First-principles data

At the r2SCAN+SOC level, tantalum incorporated on the yttrium sublattice in ThSi2-type yttrium disilicide (25% Ta) shows a density of electronic states g(E) within roughly 0.4 eV on either side of the Fermi level of 0.345 states/eV per atom.

At the PBEsol level, an ordered Hg0.8Zn0.2S(100) slab (I-4m2, #119) (4.1 Å film) shows a surface energy σ of 0.22 J/m^2.

At the r²SCAN level, a PtSbSe(010) slab (Pmn21, #31) (15.5 Å film) shows a work function Φ of 4.39 eV.

According to r²SCAN, the (11-20) surface of MnFe3Co3 (R3m) (3.7 Å film) (remark: doubtful) has a surface energy σ of 2.23 J/m^2.

At the PBEsol level, Mn3Nb2Ge (P63/mmc, #194) shows a magnetization M of 0.46 Bohr magnetons per atom.

At the r²SCAN level, a two-dimensional (2D) nanosheet of LaHI2 shows an EA of 3.25 eV.

At the mBEEF level, an InPd4Pt2(001) slab (C2/m, #12) (12.5 Å film) shows a work function Φ of 5.42 eV.

At the BEEF-vdW level, a SnAu2In2(010) slab (P21/m, #11) (7.1 Å film) shows a density of electronic states g(E) within roughly 0.2 eV on either side of the Fermi level of 0.539 states/eV per atom.

According to MS0, ZnCd4Mg2Se7 (R3m, #160) has a computed width of the largest electronic gap close to EF of 1.378 eV and a computed energy gap between occupied and unoccupied states of 1.378 eV.

At the PBEsol level, the (110) surface of InSn (I41/amd) (3.4 Å film) (remark: doubtful) shows a density of electronic states g(E) within roughly 0.2 eV on either side of the Fermi level of 0.681 states/eV per atom.

According to HSE06, a Sn2Cu(111) slab (Fm-3m, #225) (18.5 Å film) (remark: doubtful: it includes the strain energy of another functional's geometry) has a surface energy σ of 0.50 J/m^2.

At the PBEsol level, oxygen incorporated on the nitrogen sublattice (site 2 of 2) in ZrSc5N6 (C2/m, #12) (1 in 18) shows an energy of substitution of -2.38 eV.

According to r²SCAN, cobalt incorporated on the ruthenium sublattice in RuLa2LiO6 (C2/m, #12) (1 in 4) (remark: not the ground state) has a cell length a of 9.541 Å, a b of 5.462 Å, a length of lattice vector c of 5.575 Å, an average nearest-neighbor distance at the 6-coordinate dopant site of 1.871 Å and a relative variation of the volume per atom of -2.235 %.

At the r²SCAN level, carbon incorporated on the nitrogen sublattice (site 2 of 4) in Al3Ga5N4P4 (R3m, #160) (1 in 12) (remark: doubtful) shows a cell spin magnetic moment of 0.263 Bohr magnetons and a highest spin magnetic moment among all atomic sites of 0.044 Bohr magnetons.

According to r²SCAN, lead metastannate (R3c, #161) has a VRH shear modulus G of 68.93 GPa, a Young's modulus (Voigt–Reuss–Hill average) of 177.0 GPa, a stiffness matrix element C11 of 252.7 GPa, a stiffness matrix element C12 of 119.5 GPa, a stiffness matrix element C13 of 74.26 GPa and a stiffness matrix element C33 of 204.8 GPa.

At the HSE06 level, Na3HClF (C2/m, #12) shows a density of 2.050 g/cm^3, a mean NN distance of 2.421 Å, a cell length a of 18.33 Å, a b of 3.573 Å, a length of lattice vector c of 6.525 Å and a conventional-cell β of 109.4 degrees.

According to GW (G0W0@r2SCAN), ScCuSe2 (P2/m) has a computed width of the largest electronic gap close to EF of 1.036 eV and a computed energy gap between occupied and unoccupied states of 1.036 eV.

According to BEEF-vdW, PbSnAgYS4 (P2/m, #10) has a mean atomic volume of 24.4 Å3/atom.

At the r²SCAN level, boron incorporated on the carbon sublattice (next to 3 Ta and 3 V) in V2Ta3C5 (C2/m, #12) (1 in 15) shows an energy of substitution of 0.24 eV.

At the r²SCAN level, Mn substituting for Mg (4-fold site) in Mg2Mo3O8 (P63mc) (1 in 4) (remark: doubtful: the cells may differ in a second way, such as a distortion that only some of them made, so their differences needn't come from the stated change) shows an energy of substitution of 1.37 eV.

According to HISS, a (100) film of RhCo2Pt (about 7 Å thick) has a magnetization M of 1.52 Bohr magnetons per atom.

At the SevenNet-l3i5 (machine-learned potential) level, TaSr2N3 (C2/c, #15) shows a mean atomic volume of 18.2 Å3/atom. Experiment gives TaSr2N3 (C2/c) a volume of 17.68 Å³/atom (diffraction).

According to r²SCAN, Ce substituting for Nb in NbO (Pm-3m) (1 in 12) has an energy of substitution of 0.22 eV.

According to r²SCAN, LiBa3SrB3N6 (R-3m) has a ΔHf of -1.24 eV atom⁻¹.

At the PBEsol level, an AlCu2(10-10) slab (P-3m1, #164) (3.6 Å film) shows a computed bandgap of 0.00 eV.

At the PBEsol level, Ge3Te4 (C2/m, #12) (remark: without LO-TO splitting) shows a highest phonon wavenumber at q = 0 (without LO–TO splitting) of 205 cm⁻¹.

According to PET-MAD-S 1.6 (machine-learned potential), ZnCd4SSe4 (R3m, #160) has a ΔHf of -0.78 eV atom⁻¹.

At the r²SCAN level, gallium incorporated on the indium sublattice (site 2 of 2) in ordered In0.75Al0.25Sb (I-42m, #121) (1 in 12) shows an energy of substitution of 0.09 eV.

At the PBEsol level, a neutral copper interstitial defect in strontium hexafluorogermanate (R-3, #148) (32-atom cell) shows a cell spin magnetic moment of 1 Bohr magnetons and a highest spin magnetic moment among all atomic sites of 0.447 Bohr magnetons.

According to r²SCAN, CoCu2Ba2O2SeS (Cmmm, #65) (remark: doubtful: the cell isn't fully relaxed) has a mean atomic volume of 17.8 Å3/atom.

At the r²SCAN level, a neutral oxygen interstitial defect in MgCa4Se5 (R-3m, #166) (30-atom cell, from the pure elements) shows a formation energy of -1.16 eV.

According to r²SCAN, a neutral Mo-on-Ta antisite in Ta2NbMoSe8 (P-6m2) (36-atom cell, from the pure elements) (remark: doubtful: it includes the strain energy of another functional's geometry) has a formation energy of 0.54 eV.